crystal	space group	experiment	method	atomic volume [Å³ per atom]
V₂Cr₂Al	C2/m, monoclinic	-	DFT (r2SCAN)	14
KSnBr₃	Cmcm, orthorhombic	-	r2SCAN+rVV10	33
CePd₂Ga₃	P6/mmm, hexagonal	volume = 17.88 Å³/atom (diffraction)	DFT (r2SCAN)	18
K₂CO₃	P6₃/mmc, hexagonal	K2CO3 (P21/c): volume = 15.66 Å³/atom (diffraction)	DFT (r2SCAN)	16
CaPdZn	C2/m, monoclinic	-	DFT (r2SCAN)	20
La₄SnSbO	Cmcm, orthorhombic	-	r2SCAN+rVV10	29
Y₂PdPtAl₄	Amm2, orthorhombic	-	DFT (r2SCAN)	19
Ca₂ZnN	Cmcm, orthorhombic	-	DFT (r2SCAN)	20
Sc3AgGa2	P4/mmm	-	DFT (r2SCAN)	19
K₂ZrS₃	Cmcm, orthorhombic	-	r2SCAN+rVV10	28
Ti2W3	R-3m	-	DFT (r2SCAN)	16
Y₂Zr₄Ga₃C₃	C2/c, monoclinic	-	DFT (r2SCAN)	18
TaNi₁₂Ga₃	P4/mmm, tetragonal	-	DFT (r2SCAN)	11
BaAu₂P	I-4m2, tetragonal	-	r2SCAN+rVV10	24
KNa₂BaFeTi₃Si₄O₁₈	P1, triclinic	-	r2SCAN+U	13
La₅Au₂Ga	I4/mcm, tetragonal	-	DFT (r2SCAN)	30
Ba₂FeSe₃	Pnma, orthorhombic	-	r2SCAN+rVV10	29
Nb₂AuC	R-3m, rhombohedral	-	DFT (r2SCAN)	15
NH4FrF2	Pnma	-	DFT (r2SCAN)	13
HfCoAs₂	P4/nmm, tetragonal	-	DFT (r2SCAN)	16
CaZrTeO6	P312	-	DFT (r2SCAN)	14
Fe₂Ni₃Ga	P-3m1, trigonal	-	DFT (r2SCAN)	12
Ti₂(PO₄)₂(SeO₄)	Cc, monoclinic	-	DFT (r2SCAN)	14
KErSnBr₆	P312, trigonal	-	r2SCAN+rVV10	36
Co₃RuAl₄	P4/mmm, tetragonal	-	DFT (r2SCAN)	12
Li₆MnFe₂O₆	C2/m, monoclinic	-	r2SCAN+U	9
V₄AuGaC₂	P-6m2, hexagonal	-	DFT (r2SCAN)	12
BaPtS6	P-1	-	r2SCAN+rVV10	29
RaMg₂Sb₂	P-3m1, trigonal	-	r2SCAN+rVV10	33
Ca2LaPd	Pnma	-	DFT (r2SCAN)	32
Hf2ZnGa	Amm2	-	DFT (r2SCAN)	18
Cs₃InBr₆	P4₂/m, tetragonal	-	r2SCAN+rVV10	36